Simulation summary

rhombohedral K$_4$CdBi$_2$ (R-3m), (11-20) facet, d$_{slab}$ = 15.2 Å
functional: N12-SX
calculated band gap E$_g$: 0.7 eV

monoclinic HfTaSSe$_3$ (Pm), two-dimensional crystal, layer count 2
functional: rev-vdW-DF2
mean density of states in a window of roughly ±0.2 eV centred on E$_F$: 0.361 states/eV per atom

orthorhombic Y$_5$SbBi$_4$ (Immm), neutral interstitial hydrogen ($\mathrm{H_{i}}$), relative to the pure elements, supercell of 30 atoms
functional: HSE
remark: doubtful: it includes the strain energy of another functional's geometry
formation energy E$_f$: 1.1 eV

Ca$_4$Sn$_2$N, (001) slab, ~7 Å thick, indexed on the ordered crystal's axes
functional: HSE
work function: 3.3 eV

monoclinic AgGe$_2$As$_3$ (Cc), (010) facet, d$_{slab}$ = 18.3 Å
functional: GGA-PBEsol
γ$_{surf}$: 0.6 J/m2

orthorhombic LaAg$_2$Al$_2$ (Fmmm)
functional: r²SCAN
volume per atom: 22 Å³/atom

monoclinic SnSe (P2$_1$/m)
functional: EV93
hole conductivity effective mass (directional harmonic mean): 0.138 m₀
experimental value: SnSe (orthorhombic Pnma (layered, black-phosphorus-like)): hole mass 0.2 m_e (Shubnikov-de Haas oscillations)

orthorhombic Mg$_3$ZrPt$_2$ (Pmc2$_1$), neutral vacancy on the magnesium sublattice ($\mathrm{V_{Mg}}$) (next to 8 Mg, 5 Pt and 2 Zr), 24 atoms per supercell
functional: HSE
mean density of states in a window of roughly ±0.4 eV centred on E$_F$: 0.435 states/eV per atom

triclinic Te$_2$As$_2$S (P-1), two-dimensional crystal, 1L
functional: HSE06+D3(BJ)
remark: doubtful: it includes the strain energy of another functional's geometry
enthalpy of formation: 0.1 eV/atom

tetragonal SrMoNiP$_2$ (I-4m2), (100) facet, d$_{slab}$ = 7.8 Å
functional: HISS
remark: doubtful: a missing or small moment may come from starting with too little spin, or none
mean density of states in a window of roughly ±0.2 eV centred on E$_F$: 0.312 states/eV per atom

trigonal RbHgBiBr$_6$ (P312), (11-20) facet, d$_{slab}$ = 3.7 Å
functional: r²SCAN
EA: 3.5 eV

orthorhombic YNi$_2$Zn (Pmma), (001) facet, d$_{slab}$ = 6.5 Å
functional: SG4
remark: doubtful: it includes the strain energy of another functional's geometry
γ$_{surf}$: 1.1 J/m2